With DFT-LDA, we obtain for MgYPdAg (space group F-43m) (remark: without LO-TO splitting) a highest zone-center phonon frequency of 228 cm-1.
With r2SCAN meta-GGA, we obtain for LaAg2Al2 (space group I4/mmm) (+1.5% biaxial strain in the (110) plane, other dimensions held) (remark: without LO-TO splitting) a highest zone-center phonon frequency of 312 cm-1.
Calculations on strontium hafnium selenide (space group P-1) (fixed BaHfSe3 cell) with HSE06 hybrid DFT yield a calculated band gap of 1.27 eV.
With BEEF-vdW, we obtain for LiSc2BiO6 (space group R3) a shear modulus (Hill average) of 54.86 GPa, a Young's modulus (Hill average) of 140.4 GPa, an elastic constant C11 of 195.9 GPa, an elastic constant C12 of 83.91 GPa, an elastic constant C13 of 58.93 GPa and an elastic constant C33 of 168.5 GPa.
With r2SCAN+rVV10, we obtain for GeZr4S3Se7 (space group P3m1) a volume of 24.2 Å³/atom.
With r2SCAN+D3(BJ)-ATM, we obtain for 2H delafossite silver aluminate a static dielectric constant of 10.0.
With HSE06 hybrid DFT, we obtain for L12 TiRh3 (remark: without LO-TO splitting) a highest zone-center phonon frequency of 234 cm-1.
With DFT-LDA, we obtain for beta-ditantalum hydride a calculated band gap of 0.00 eV.
Calculations on MgCdZn3Te5 (space group R3m) with r2SCAN meta-GGA (remark: without LO-TO splitting) yield a highest zone-center phonon frequency of 282 cm-1.
With HSE06 hybrid DFT, we obtain for α-cristobalite germanium dioxide (space group P41212) (+2.25% strain applied along the [100] axis) a volume of 15.9 Å³/atom. Measurements on unstrained GeO2 (P42/mnm) find a volume of 9.22 Å³/atom (diffraction).
With r2SCAN+rVV10, we obtain for Sc4Te3 (space group R-3m) a density of states within about 0.2 eV of the Fermi level of 0.700 states/eV per atom.
With HSE06 hybrid DFT, we obtain for SrAuGa3 (space group I4mm) a calculated band gap of 0.00 eV.
With DFT (PBEsol), we obtain for TiTa2W (space group P4/mmm) a lowest optical phonon at the zone centre (negative if imaginary) of 91.77 cm⁻¹.
With HSE06 hybrid DFT, we obtain for Mg6ZnSe3Te4 (space group R3m) a calculated band gap of 2.57 eV.
With HSE06 hybrid DFT, we obtain for lithium indium oxide (space group I41/amd) a calculated smallest direct gap of 4.070 eV.
Calculations on K2HfNbO6 (space group Fm-3m) with r2SCAN meta-GGA yield a volume of 13.5 Å³/atom.
With DFT-LDA, we obtain for TiSi2C3 (space group I-4m2) (+1.5% uniaxial strain along [001]) an energy relative to the unstrained cell of 1.834 meV/atom and a uniaxial stress, positive in tension of 3.845 GPa.
Calculations on Ti2ZnNi3Al2 (space group P-4m2) with HSE06 hybrid DFT yield a volume of 13.0 Å³/atom.
Calculations on Mg2PtAg (space group P4/mmm) with DFT (PBEsol) yield a formation energy of -0.52 eV/atom.
With r2SCAN+rVV10, we obtain for Zr3Pb (space group P63/mmc) (fixed Zr3Ga cell) a density of states within about 0.2 eV of the Fermi level of 0.726 states/eV per atom.
Calculations on CuAlSe2 (space group P63/mmc) with r2SCAN+D3(BJ)-ATM yield a mean electronic relative permittivity of 6.908 and a long-wavelength refractive index (mean over directions) of 2.628. Experiment gives CuAlSe2 (I-42d) an electronic permittivity of 6.3 (298 K, from refractive index squared). Experiment gives CuAlSe2 (chalcopyrite, I-42d) a refractive index of 2.6.
With r2SCAN meta-GGA, we obtain for MoRh3Ga2 (space group P4/mmm) a density of 10.89 g/cm³, a mean distance to the nearest neighbour of 2.611 Å, a lattice constant a of 2.859 Å, a lattice constant c of 10.15 Å and a mean distance from the Mo site to its 12 nearest neighbours of 2.783 Å.
With PBEsol+SOC, we obtain for RaTe3 (space group P-421m) a bulk modulus of 30 GPa.
Calculations on Al2PSb (space group R3m) (+2.25% uniaxial strain along [0001], other dimensions held) with HSE06 hybrid DFT yield a lowest optical phonon at the zone centre (negative if imaginary) of 49.68 cm⁻¹.
With r2SCAN meta-GGA, we obtain for B4PAsSb2 (space group I-42m) (+1.5% biaxial strain in the (001) plane) a volume of 15.6 Å³/atom.
Calculations on Bi2VSbO8 (space group I-4) (at 20 GPa) with AM05+U yield a volume of 11.7 Å³/atom.
Calculations on Hf2NbMo3 (space group R-3m) with HSE06 hybrid DFT yield a density of states within about 0.2 eV of the Fermi level of 0.455 states/eV per atom.
Calculations on Mg5Se2Te3 (space group I-4m2) with PBEsol+D3(BJ) (remark: doubtful) yield a hole mass (harmonic mean over directions) of 0.494 m_e.
With evGW0@r2SCAN, we obtain for Sr2CaS3 (space group P-3m1) a calculated smallest direct gap of 5.193 eV.
Calculations on BaTiN2 (space group P4/nmm) with PET-OMat-S (machine-learned potential) yield a volume of 16.4 Å³/atom.
Calculations on full-Heusler MnCo2Al with HSE06 hybrid DFT yield a net magnetic moment of 1.82 μB/atom. As measured, it has a saturation moment per atom of 1.002 μB (polycrystal, 4.2 K, magnetisation at 70 kOe).
Calculations on MgTaCu4 (space group F-43m) with DFT (PBEsol) yield a phonon-limited resistivity at 300 K of 39.1 μΩ cm.